First-principles data

HSE06@PBE run on K2CdF2Br2 (#123) finished: calculated lowest direct bandgap = 4.691 eV
PBEsol run on RuNiGe4 (#166), -1% [11-20] uniaxial strain finished: calculated band-gap energy = 0.00 eV
HSE06@PBE run on ordered Sn0.5Si0.5O2 (#51), at 3 gigapascals finished: calculated band-gap energy = 4.42 eV
PBE run on Hf3SnO8 (#38), +1.5% [001] uniaxial strain finished: calculated band-gap energy = 2.79 eV
PBEsol run on ordered PbS0.875Se0.125 (#10) finished: cell volume per atom = 26.1 Å³/atom
PBE+D3(BJ) run on 4H-SnS2 finished: lattice parameter a = 3.666 angstrom, c = 11.63 angstrom, density = 4.484 g/cc, mean NN distance = 2.582 angstrom; vs lab value: a = 3.645 Å (4H); SnS2 (berndtite, P-3m1): density = 4.5 g/cm³ (synthetic)
revPBE run on hexagonal close-packed Y finished: electronic density of states near the Fermi level (within about 0.2 eV) = 1.935 states/eV per atom
LAK run on ordered Cd0.2Zn0.8O (#119) finished: hole eff. mass (directional harmonic avg.) = 0.500 m0
PET-OMAD-S (machine-learned potential) run on HfO2 (#137) finished: cell volume per atom = 10.9 Å³/atom; vs lab value: HfO2 (P21/c): volume = 11.53 Å³/atom (diffraction)
LDA run on PbCdSSe (#156) finished: formation energy per atom = -0.45 eV per atom
SCAN run on KLaRu2O6 (#123) finished: electronic density of states near the Fermi level (within about 0.2 eV) = 0.710 states/eV per atom
PBE run on Mn3Ni (#221) (remark: doubtful) finished: electronic density of states near the Fermi level (within about 0.2 eV) = 1.331 states/eV per atom, mean Fermi velocity ⟨v_F⟩ = 2.740 10⁵ m/s
PBE run on half-Heusler TiNiSn (#216), (001) plane strained biaxially by +1.5% (remark: without LO-TO splitting) finished: highest Γ-point phonon frequency = 239 cm⁻¹; vs lab value: unstrained TiNiSn (F-43m): highest zone-centre phonon = 255 cm⁻¹ (Raman spectroscopy)
PBEsol run on Co2RuSi (Fm-3m) finished: mean Fermi velocity ⟨v_F⟩ = 2.294 10⁵ m/s, electron spin polarization in an energy window around E_F = -56.32 %, highest spin moment of any atom = 1.436 μB
SevenNet-l3i5 (machine-learned potential) run on wolframite-type ScTaO4, +3% [001] uniaxial strain finished: E(ε) − E(0) = 6.746 meV/atom, σ (uniaxial, tension positive) = 6.133 GPa
HSE06 run on WAl2B2 (#44) (remark: doubtful: the k-points may have missed a band edge, or a crossing of bands) finished: calculated band-gap energy = 0.43 eV
HSE06 run on TiGe (#216), in the unit cell of SnGe finished: calculated lowest direct bandgap = 0.889 eV
HSE06@PBE run on Ta2O5 (#59), (001) in-plane biaxial strain of -1.5%, no out-of-plane cell relaxation finished: calculated band-gap energy = 4.19 eV; vs lab value: unstrained Ta2O5 (phase not stated): band gap = 4.2 eV (300 K)
PBEsol run on rock-salt AlSb (Fm-3m) finished: density = 5.341 g/cc, mean NN distance = 2.849 angstrom, lattice parameter a = 5.698 angstrom, shortest interatomic distance involving Al = 2.849 angstrom; vs lab value: AlSb (zincblende, F-43m): density = 4.3 g/cm³ (300 K)
LDA run on LiTaO3 (#62) (remark: doubtful: it includes the strain energy of another functional's geometry) finished: ΔE relative to R3c = 107.3 meV/atom
PBE+D3(BJ)-ATM+SOC run on HgTe (P3221) (remark: without LO-TO splitting) finished: highest Γ-point phonon frequency = 165 cm⁻¹; vs lab value: HgTe (zinc blende, F-43m): highest zone-centre phonon = 116 cm⁻¹ (film, 1.5 K, resonant Raman scattering)
MACE-MPA-0 (machine-learned potential) run on Sc3TaO7 (C2221), -2% biaxial strain in the (001) plane finished: cell volume per atom = 11.7 Å³/atom
PBEsol run on IrRh2Co9 (#189), (0001) plane strained biaxially by +0.75% finished: electron spin polarization in an energy window around E_F = -29.53 %, highest spin moment of any atom = 1.781 μB
rVV10 run on ordered Sn0.625Ge0.375O (#44), (001) plane strained biaxially by +0.75% finished: cell volume per atom = 17.5 Å³/atom
MACE-MPA-0 (machine-learned potential) run on Ni7Pd (#225) finished: cell volume per atom = 11.6 Å³/atom
PBE run on ZrMoCN (#160) finished: cell volume per atom = 11.3 Å³/atom
LDA run on ordered WSe0.5Te1.5 (#164) (remark: doubtful) finished: conduction-band effective mass = 0.57 m0
PBE run on MgZnCu (Imma), +3.6% uniaxial strain along [100] finished: electronic density of states near the Fermi level (within about 0.2 eV) = 0.265 states/eV per atom, σ (uniaxial, tension positive) = 3.869 GPa
PBEsol run on 39R-SiC, +2.25% [0001] uniaxial strain finished: mean transverse normal strain = -0.191 %
PBE+D3(BJ) run on GeSi3O8 (C2/m), +1% biaxial strain in the (001) plane finished: conduction-band effective mass = 0.42 m0
PET-OMat-S (machine-learned potential) run on K3Cd2Cl7 (#139) finished: bulk modulus B_0 = 23 GPa
PBE run on monoclinic CuF2 (P21/c), -4.5% uniaxial strain along [001], other dimensions held (remark: not the ground state) finished: calculated band-gap energy = 0.00 eV